Calculated properties

Task: estimate the PET-OMat-S (machine-learned potential) result for SnPSe (space group #71).
Answer: volume per atom 29.0 Å³/atom

Q: What does r2SCAN give for Ta3Mo5 (space group #44) (under biaxial strain of +2% in the (100) plane)?
A: The volume per atom is 16.9 Å³/atom.

Experimentally, Ba3W2O9 (R-3c) has a volume of 14.80 Å³/atom (diffraction).
Q: What does HSE06 give for Ba3W2O9 (space group #166)?
A: The volume per atom is 14.2 Å³/atom.

Q: What does rev-vdW-DF2 give for ordered BiSbSe1.5Te1.5 (space group #160) (R3m configuration, 0% heteroatomic pairs)?
A: The volume per atom is 30.7 Å³/atom.

Q: What does MACE-MPA-0 (machine-learned potential) give for Y4SiO8 (space group C2/m)?
A: The volume per atom is 14.0 Å³/atom.

Task: estimate the r2SCAN result for Ag3SnTe4 (space group #31).
Answer: volume per atom 32.7 Å³/atom

Q: What does PET-OMat-S (machine-learned potential) give for Zr4Ti4CuAg3 (space group Cm) (+3% biaxial strain in the (010) plane)?
A: The volume per atom is 19.4 Å³/atom.

Task: estimate the MACE-MPA-0 (machine-learned potential) result for Ti3Co13 (space group #187).
Answer: volume per atom 11.6 Å³/atom

Task: estimate the SevenNet-l3i5 (machine-learned potential) result for Cs4KCuO2Te (space group #123).
Answer: volume per atom 36.9 Å³/atom

Experiment gives unstrained GaN (P63mc) a volume of 11.52 Å³/atom (diffraction).
Task: estimate the PBEsol result for rock-salt GaN (space group Fm-3m) (+0.75% biaxial strain in the (110) plane).
Answer: volume per atom 9.5 Å³/atom

In experiments on W (Im-3m), the volume is 15.85 Å³/atom (298 K, diffraction).
Q: What does r2SCAN+SOC give for bcc tungsten?
A: The volume per atom is 15.9 Å³/atom.

Q: What does HSE06 give for YPb2TaO6 (space group I4/m) (at 6 GPa)?
A: The volume per atom is 13.8 Å³/atom.

Q: What does EAM (force field) give for Co3Ag2Cu2 (space group I4mm)?
A: The volume per atom is 13.3 Å³/atom.

Q: What does r2SCAN+rVV10 give for IrNi2AgO6 (space group #146) (remark: doubtful)?
A: The volume per atom is 10.5 Å³/atom.

In experiments on C18H10F2N2O4 (P-1), the volume is 10.92 Å³/atom (293 K, diffraction).
Task: estimate the HSE06+D3(BJ) result for C18H10F2N2O4 (space group #2).
Answer: volume per atom 10.1 Å³/atom

Q: What does HSE06+D3(BJ) give for C2I4O2Pt2 (space group #15) (at 4 GPa)?
A: The volume per atom is 22.7 Å³/atom.

Q: What does r2SCAN give for In2Al5Sb6As (space group #160) (under biaxial strain of -4.5% in the (0001) plane)?
A: The volume per atom is 28.2 Å³/atom.

Task: estimate the rev-vdW-DF2 result for Pb2CdBr6 (space group #162).
Answer: volume per atom 33.6 Å³/atom

Q: What does PBEsol give for CsCl-type PdIn (under biaxial strain of +2.4% in the (110) plane)?
A: The volume per atom is 17.5 Å³/atom.

Q: What does rev-vdW-DF2 give for VW2Si6 (space group #71)?
A: The volume per atom is 13.4 Å³/atom.

Task: estimate the rev-vdW-DF2 result for SnSi4C3Ge2 (space group #44) (under biaxial strain of +1% in the (100) plane).
Answer: volume per atom 16.4 Å³/atom

Task: estimate the WC result for CuWS4 (space group P2/c) (at 6 GPa).
Answer: volume per atom 15.8 Å³/atom

Q: What does HSE06 give for MnNiF6 (space group #148)?
A: The volume per atom is 12.2 Å³/atom.

Task: estimate the r2SCAN result for MgB2GeO6 (space group #148).
Answer: volume per atom 8.7 Å³/atom